According to PBE+D3(BJ), SnCuO2 (P4/nmm, #129) has a volume of 14 Å³/atom. According to DFT (PBE), hafnium titanate (HfTiO4) (Cm, #8) ((010) biaxial strain, ε = +1%) (remark: doubtful) has a conduction-band effective mass of 4.13 mₑ. Experimentally, Co (Fm-3m) has a saturation moment per atom of 1.7 μB (fcc, bulk phase value). At the DFT (r2SCAN) level, cobalt metal (Co) (Fm-3m, #225) shows a magnetic moment per atom of 1.8 μB per atom. At the DFT (PBE) level, K6ZnS4 (P63mc) (+1.5% uniaxial strain along [11-20]) shows an E(ε) − E(0) of 0.672 meV atom⁻¹ and a uniaxial stress σ (positive in tension) of 0.475 GPa. At the hybrid DFT (HSE06) level, SiGe (P-3m1, #164) (remark: doubtful: the step to a band edge, which was taken from another method's bands, may not hold here) shows a calculated direct band gap of 0.800 eV. At the GW (G₀W₀@PBE) level, Ga3P2As (P3m1, #156) (at a pressure of 8 GPa) shows a calculated VBM–CBM gap of 1.7 eV. In the lab, ZrPtSi (Pnma) shows a volume of 16.17 Å³/atom (295 K, diffraction). At the SevenNet-0 (machine-learned potential) level, ZrPtSi (P4222) shows a volume of 19 Å³/atom. According to rigid-ion Morse (force field), MnCoSn2O6 (R3) (+1.5% biaxial strain in the (0001) plane) (remark: not the ground state) has an E(ε) − E(0) of 4.719 meV atom⁻¹ and a mean biaxial stress (tension positive) of 4.331 GPa.